- Mg3TiNi8Ge4 in Pm-3m: DFT (r2SCAN) r2SCAN full-QHA average linear CTE at 300 K 21.3 10⁻⁶/K, absolute ratio of negative- to positive-Grüneisen mode contributions to thermal expansion at 300 K, calculated with r²SCAN 0.00 %
- TlNi3ScHf3Te8 in P3m1: DFT (r2SCAN) shear modulus 15 GPa, Young modulus 37 GPa
- Mg2N4SiTh in P3_121, no. 152, temperature: 300: Boltzmann equation in PET-MAD, on a structure that the potential relaxed and DFT didn't mean LTC at 300 K (phonon Boltzmann equation, machine-learned force field) 1.93 W m⁻¹ K⁻¹, largest principal value of the lattice thermal conductivity tensor at 300 K (machine learning interatomic potential, phonon BTE) 2.59 W m⁻¹ K⁻¹, lattice thermal conductivity along the least conductive direction at 300 K (BTE, machine-learned potential) 1.61 W m⁻¹ K⁻¹, lattice thermal conductivity anisotropy ratio κ_max/κ_min at 300 K (BTE, machine-learned potential) 1.61, directionally averaged lattice thermal conductivity κL of the isotopically pure crystal at 300 K from the phonon BTE with an ML potential 1.95 W m⁻¹ K⁻¹, mean frequency-normalised phonon linewidth at 300 K from MLIP-based Boltzmann transport 3.75 %
- ZrTe3 in Cmcm: r2SCAN+D4 shear modulus 11 GPa, Young modulus 30 GPa
- O5Tl5V in P1, no. 1, no spin: r2SCAN+rVV10 formation energy -1.38 eV atom⁻¹
- rhodium(III) phosphate in Cmcm, no. 63: DFT (r2SCAN) magnetic moment per atom 0.00 μB per atom
- AsPSi2 in R3m, no. 160: r2SCAN+rVV10 crystallographic density Dx 3.11 g/cm³, decomposition energy (negative if stable) 20 meV/atom, cohesive energy (E_coh) 4.18 eV atom⁻¹
- CoH8Ni3 in Pm-3m, no. 221: anisotropic Eliashberg theory in PBEsol superconducting transition temperature from anisotropic Eliashberg theory 0.0 K
- potassium metaantimonate in R-3, no. 148, temperature: 300: Boltzmann equation in PET-MAD, on a structure that the potential relaxed and DFT didn't mean LTC at 300 K (phonon Boltzmann equation, machine-learned force field) 6.27 W m⁻¹ K⁻¹, largest principal value of the lattice thermal conductivity tensor at 300 K (machine learning interatomic potential, phonon BTE) 7.93 W m⁻¹ K⁻¹, lattice thermal conductivity along the least conductive direction at 300 K (BTE, machine-learned potential) 2.95 W m⁻¹ K⁻¹, lattice thermal conductivity anisotropy ratio κ_max/κ_min at 300 K (BTE, machine-learned potential) 2.69, directionally averaged lattice thermal conductivity κL of the isotopically pure crystal at 300 K from the phonon BTE with an ML potential 6.30 W m⁻¹ K⁻¹, mean frequency-normalised phonon linewidth at 300 K from MLIP-based Boltzmann transport 1.65 %
- Mn2Ta Laves phase: DFT (r2SCAN) shear modulus 115 GPa, Young modulus 262 GPa
- β-trilithium nitride in P6_3/mmc, no. 194, temperature: 600, bands: hse06, doping: 21: r2SCAN's bands fitted to HSE06's (with spin-orbit coupling) band gap (+) or band overlap (−) of the band structure used, in HSE06 with SOC 2.27 eV
- Br2CeO in P6_3/mmc, no. 194: AMSET without the carriers' screening of phonons (r2SCAN's bands fitted to HSE06's, with spin-orbit coupling) relative contribution of polar optical phonons to hole scattering in the pure crystal at 600 K 98 %, AMSET p-type PF_best/PF_worst at 600 K and the optimal doping for the best axis 24.6, (S²σ)_max for hole doping along the highest-PF axis (AMSET, T = 600 K) 6.2 μW/(cm K²), electrical conductivity σ computed with AMSET for 10¹⁹ cm⁻³ hole doping at 600 K 6 S/cm, μp from AMSET at 600 K and 10¹⁹ holes/cm³ 4 cm²/Vs
- CaOs3PtSb12 in R-3, no. 148, temperature: 300: Boltzmann equation in r2SCAN mean fractional phonon linewidth ⟨Γ/ω⟩ at T = 300 K from r²SCAN 14.3 %
- Cs2CuNbTe4 in Pca21, temperature: 300: Boltzmann equation in r2SCAN average lattice thermal conductivity at 300 K (r2SCAN) 0.17 W m⁻¹ K⁻¹, lowest directional κL at 300 K (r2SCAN, phonon BTE) 0.15 W m⁻¹ K⁻¹, κL anisotropy (max/min) at 300 K from the r²SCAN phonon BTE 1.23, ⟨Γ/ω⟩ (phonon BTE, r2SCAN, 300 K) 6.07 %, off-diagonal share of the lattice thermal conductivity at 300 K from r2SCAN Boltzmann transport 49.32 %
- LaGaN2 in P212121: DFT (r2SCAN) shear modulus 55 GPa, Young modulus 145 GPa
- BaCu2O4(012) surface in Fmmm, no. 69: r2SCAN+rVV10 surface formation energy 0.51 J m⁻²
- AuO3Sr2 in Cmcm, no. 63: hybrid DFT (HSE06) computed minimum direct band gap 3.06 eV, computed Eg (with SOC) 2.85 eV
- TlBiTe2 in R3m, temperature: 300, bands: hse06, carriers: holes, doping: 19: AMSET without the carriers' screening of phonons (r2SCAN's bands fitted to HSE06's, with spin-orbit coupling) Seebeck coefficient calculated with AMSET at 300 K and a hole concentration of 10¹⁹ cm⁻³ 197 μV K⁻¹, maximum p-type power factor at 300 K from AMSET 18.7 μW/(cm K²), (S²σ)_max for hole doping along the highest-PF axis (AMSET, T = 300 K) 20.4 μW/(cm K²), AMSET p-type PF_best/PF_worst at 300 K and the optimal doping for the best axis 1.3, ZT_max (p-type, T = 300 K, κph assumed) 0.31
- potassium iodate in R3c, no. 161: DD-RSH-CAM with spin-orbit coupling computed band gap 5.40 eV; vs observed: KIO3 (P1): optical gap 4.02 eV (single crystal, 298 K, optical absorption edge)
- WMoSe2S2 in P-6m2: HSE06+D3 computed minimum direct band gap 1.14 eV, crystallographic density Dx 7.83 g/cm³, decomposition energy (negative if stable) 45 meV/atom; vs observed: WMoSe2S2 (alloy, P63/mmc): optical gap 1.74 eV (nanostructure, UV-Vis absorbance)
- InSb3Te6 in P2_1/m, no. 11: hybrid DFT (HSE06) computed minimum direct band gap 0.66 eV
- Be9Hg2Te9 in P3m1, no. 156: DFT (r2SCAN) average volume per atom 24.2 A^3/atom
- AsK2P in P2_12_12_1, no. 19, temperature: 600, bands: hse06, carriers: electrons, doping: 19: perturbation theory (r2SCAN) electronic contribution to the dielectric constant as entered in AMSET 6.1
- KAl2GeAs in P2/m: r2SCAN+rVV10 bulk modulus K 45 GPa